Computed values

r²SCAN run on Tm-123 (Tm-123) finished: volume = 13 Å^3/atom
AMSET without the carriers' screening of phonons (r2SCAN's bands fitted to HSE06's, with spin-orbit coupling) run on Zn2GeS4 (space group I-4), temperature: 300, bands: hse06, carriers: electrons, doping: 19 finished: AMSET electron drift mobility at T = 300 K = 169 cm²/Vs, second-best-axis μ_n at 300 K computed with AMSET = 173 cm²/Vs, polar optical phonon (POP) fraction of intrinsic electron scattering at 300 K = 96 %, polar optical phonon scattering rate of electrons in the pure crystal at 300 K = 36.8 per ps, μ_n from AMSET at 300 K and 10¹⁹ electrons/cm³ = 80 cm²/Vs, electrical conductivity σ calculated with AMSET for 10¹⁹ cm⁻³ electron doping at 300 K = 128 S/cm
r2SCAN+U run on CrP2O7 (space group P2_1) (remark: without scattering by spins) finished: lattice thermal conductivity along the a axis at 300 K from the Boltzmann transport equation with r2SCAN+U = 5.79 W/(m·K), r2SCAN+U phonon thermal conductivity in the b direction at 300 K from the Boltzmann transport equation = 3.06 W/(m·K), phonon thermal conductivity in the c direction at 300 K from the BTE with r2SCAN+U force constants = 4.00 W/(m·K), maximum directional κ_L at 300 K from the r2SCAN+U phonon Boltzmann transport equation = 5.99 W/(m·K), r2SCAN+U BTE mean phonon thermal conductivity at 300 K neglecting phonon-isotope scattering = 4.10 W/(m·K)
linear response in r2SCAN run on Ti2Mo3 (space group R-3m), spin-orbit: if heavy finished: λ_ep = 0.55
r²SCAN run on Zn5Se4S (space group R3m) finished: κ_ph,a (300 K, r2SCAN BTE) = 15.73 W/(m·K), κ_lat,b (300 K, BTE, r2SCAN) = 15.73 W/(m·K), lattice thermal conductivity along [001] at 300 K obtained by solving the BTE with r2SCAN force constants = 13.33 W/(m·K), phonon mean-free-path at a normalised accumulated thermal conductivity of 0.5 at 300 K (Peierls–Boltzmann equation, r²SCAN) = 213.2 nm, κ_L (avg., isotopically pure, 300 K, r2SCAN-BTE) = 15.56 W/(m·K), τ_4ph⁻¹/τ_tot⁻¹ for heat-carrying modes (r2SCAN-BTE, T = 300 K) = 13.7 %
r²SCAN run on InNiMg4 (space group Immm) finished: net spin moment = 0.0 μB/atom
r²SCAN run on Ti2MoTl (space group P4/mmm) finished: formation energy from the elements = -0.1 eV/atom
r²SCAN run on BiGaO3 (space group Pcca) finished: κ_ph,a (300 K, r2SCAN BTE) = 4.01 W/(m·K), κ_lat,b (300 K, BTE, r2SCAN) = 3.09 W/(m·K), lattice thermal conductivity along [001] at 300 K obtained by solving the BTE with r2SCAN force constants = 1.86 W/(m·K), phonon mean-free-path at a normalised accumulated thermal conductivity of 0.5 at 300 K (Peierls–Boltzmann equation, r²SCAN) = 14.1 nm, κ_L (avg., isotopically pure, 300 K, r2SCAN-BTE) = 3.00 W/(m·K), τ_4ph⁻¹/τ_tot⁻¹ for heat-carrying modes (r2SCAN-BTE, T = 300 K) = 12.3 %
r²SCAN run on ZrCuKTe3 (space group Cmcm) finished: calculated density = 5.35 g/cm^3, signed distance to the hull of all other phases (positive above) = -33 meV/atom, atomisation energy per atom = 3.83 eV/atom
DD-RSH-CAM with spin-orbit coupling run on NaCuZrS3 (space group Cmcm) finished: calculated DD-RSH-CAM direct–fundamental gap difference E_g,dir − E_g = 0.03 eV
r2SCANh run on V2HfO6 (space group Pbcn) (remark: the magnetic order is undecided) finished: net spin moment = 0.2 μB/atom
r²SCAN run on NiCoMg(013) surface (space group Imma) finished: work function = 4.0 eV
an independent-particle absorption spectrum (r2SCAN, shifted to HSE06's gap) run on BeCu2SiTe4 (space group I-42m) finished: calculated energy of the absorption threshold above the fundamental gap = 0.35 eV, birefringence at a wavelength of 589 nm = 0.405, refractive index at 589 nm = 3.23
r²SCAN run on Zn2Ba3Sb4 (space group C2/m) finished: bulk modulus K = 35 GPa
r2SCAN+rVV10 run on InZr2Sc (space group I4/mmm) finished: formation energy from the elements = -0.3 eV/atom
r²SCAN run on Ni3InN (space group Pm-3m) finished: 300 K resistivity of 8-nm-wide square nanowires from r2SCAN, corrected for spin-orbit interaction where applicable = 45.4 uOhm cm, Drude momentum relaxation time of electrons at 300 K in r2SCAN, with any spin-orbit coupling correction included = 20.8 fs, phonon contribution to the resistivity at 77 K from Ziman's formula with the r2SCAN functional and any spin-orbit coupling (SOC) correction = 3.89 uOhm cm, Drude plasma energy at the r2SCAN level, with any correction for the spin-orbit interaction = 3.03 eV, temperature coefficient of the phonon-limited resistivity at 300 K (r2SCAN, with any spin-orbit correction) = 0.372 % per K, resistivity anisotropy ρ_max/ρ_min (r2SCAN, with any spin-orbit correction) = 1.00
r²SCAN run on lithiated spinel TiLiO2 finished: energy width ΔE of the transparent range above the lowest plasmon resonance = 2.20 eV, CIELAB chroma = 67, CIE 1976 lightness (L*) = 48, color coordinate a* = 53, CIELAB b* = 42, minimum ħω_p over polarizations = 1.19 eV
HSE run on Zn3ErP3 (space group P6_3/mmc) (remark: 4f levels left out) finished: calculated band gap E_g = 0.8 eV
r2SCANh, of the electrons alone, at long wavelengths run on CuPbAsO4 (space group P-1) finished: optical anisotropy Δn = 0.084, RI = 1.993
Ziman's formula (on r2SCAN's electron-phonon coupling, with PBEsol's spin-orbit correction) run on TaTi3Ge2C2 (space group P3m1) finished: temperature coefficient of the phonon-limited resistivity at 300 K (r2SCAN, with any spin-orbit correction) = 0.393 % per K
r2SCAN+rVV10 run on rubidium pentasulfide(001) surface (space group P2_12_12_1) finished: ionisation energy = 4.7 eV
r²SCAN run on InZr4N3 (space group P63/mmc) finished: spin polarization of the current (negative for minority spin) = 0.00 %, ħω_p (minimum over directions) = 2.42 eV, free-carrier plasma frequency along the direction where it is highest = 2.56 eV, ρ_0λ = 31.9 10⁻¹⁶ Ω m², ρ_0λ along the optimal transport axis = 30.1 10⁻¹⁶ Ω m², (ρλ)_max (worst axis) = 32.9 10⁻¹⁶ Ω m²
r2SCAN+U run on V2GaO6 (space group Cm) finished: maximum local moment m_max = 0.73 μ_B, μ_0M = 0.00 T, energy change from FM to the most stable non-FM ordering = -16 meV per magnetic atom
r2SCAN+U run on MoLaO3 (space group Pnma), temperature: 300 (remark: without scattering by spins) finished: maximum directional κ_L at 300 K from the r2SCAN+U phonon Boltzmann transport equation = 5.37 W/(m·K), r2SCAN+U BTE mean phonon thermal conductivity at 300 K neglecting phonon-isotope scattering = 5.24 W/(m·K), lattice thermal conductivity along the a axis at 300 K from the Boltzmann transport equation with r2SCAN+U = 5.26 W/(m·K), r2SCAN+U phonon thermal conductivity in the b direction at 300 K from the Boltzmann transport equation = 4.95 W/(m·K), phonon thermal conductivity in the c direction at 300 K from the BTE with r2SCAN+U force constants = 5.37 W/(m·K)
HSE run on GaBe2CuSe4 (space group I-42m) finished: aa component of the lattice thermal conductivity tensor at 300 K (phonon Boltzmann equation, DFT-HSE06) = 17.30 W/(m·K), κ_ph,b (300 K, HSE06 BTE) = 17.30 W/(m·K), c-axis lattice thermal conductivity at 300 K from the Boltzmann transport equation with HSE06 = 14.78 W/(m·K), phonon mean free path at 50% cumulative lattice thermal conductivity at 300 K (BTE, HSE06) = 186.4 nm, isotopically pure mean κ_L at 300 K (HSE06, BTE) = 17.14 W/(m·K), Γ_4ph/Γ_total of heat-carrying phonons (HSE06, 300 K) = 9.5 %
r2SCAN+rVV10 with independent particles and HSE06's gap, where absorption reaches 1 per μm run on AlInSe3 (space group P6_1) (remark: by direct transitions alone, 0.19 eV above the indirect gap) finished: optical absorption edge taken at α = 1 μm⁻¹ = 2.82 eV
Boltzmann equation in r2SCAN+rVV10 run on InGeTe3 (space group R-3), temperature: 390, grain: 20 (remark: relaxed again to a c axis 7% shorter than its try's) finished: κ_l,avg (390 K, phonon BTE, r2SCAN) = 1.35 W/(m·K), minimum over directions of the lattice thermal conductivity κ_l at 390 K from r2SCAN Boltzmann transport = 0.56 W/(m·K), lattice thermal conductivity anisotropy ratio κ_max/κ_min at 390 K (BTE, r2SCAN) = 3.11, average phonon linewidth-to-frequency ratio at 390 K from the Boltzmann transport equation with r2SCAN = 3.63 %, r2SCAN BTE coherent share of κ_lat at 390 K = 8.17 %, orientationally averaged lattice thermal conductivity κ_lat for 20 nm grains at 390 K from the Boltzmann transport equation with r2SCAN = 0.655 W/(m·K)
r²SCAN run on Pd3SrAs2 (space group C2/m) finished: frequency of the highest optical mode at q = 0 neglecting LO–TO splitting = 245 1/cm, minimum optical vibrational frequency = 60 1/cm, ν(Sr) for oscillation in unison with its own images = 120.1 1/cm
HSE06+D3 run on Bi2OTe2 (space group P4/nmm) finished: calculated E_g (direct) = 0.97 eV, calculated density = 8.61 g/cm^3, signed distance to the hull of all other phases (positive above) = 117 meV/atom
r²SCAN run on L11 NiCu (space group R-3m) finished: absolute ratio of negative- to positive-Grüneisen mode contributions to thermal expansion at 300 K, calculated with r²SCAN = 0.00 %, r2SCAN full-QHA average linear CTE at 300 K = 13.7 10⁻⁶/K, per-kelvin thermal expansion mismatch stress on a silicon wafer (using the r2SCAN expansivity) = 3.16 MPa/K
r2SCAN, at 300 K with vibrations run on Ta2Zn3O8 (space group C2/c) finished: V(300 K) from r2SCAN with phonon contributions = 12.31 Å^3/atom [experiment: volume = 12.26 Å³/atom (diffraction)]
r2SCAN+rVV10 run on InZnAgSe3 (space group Cm) finished: volume = 26 Å^3/atom